Computed values

revPBE+D3 predicts that zero-dimensional perovskite Cs4PbBr6 (remark: without LO-TO splitting) has a highest-frequency Γ mode without LO–TO splitting of 118 cm⁻¹. Measurements on Cs4PbBr6 (R-3c) find a highest zone-centre phonon of 126 cm⁻¹ (film, Raman spectroscopy).
PBEsol, at 300 K with vibrations, on the crystal relaxed again in that gives rutile NiF2 (#136) a V/N of 11.0 A^3/atom. When it is measured, the volume is 11.11 Å³/atom (diffraction).
LAK predicts that covellite CuS (#194) has a ΔE_f of -0.34 eV atom⁻¹. Measurements on CuS (P63/mmc) find a formation enthalpy of -53.1 kJ/mol (covellite, 298.15 K).
revPBE gives zincblende CuBr (remark: without LO-TO splitting) a highest-frequency Γ mode without LO–TO splitting of 102 cm⁻¹. Measurements on it find a highest zone-centre phonon of 138 cm⁻¹ (single crystal, 80 K, Raman).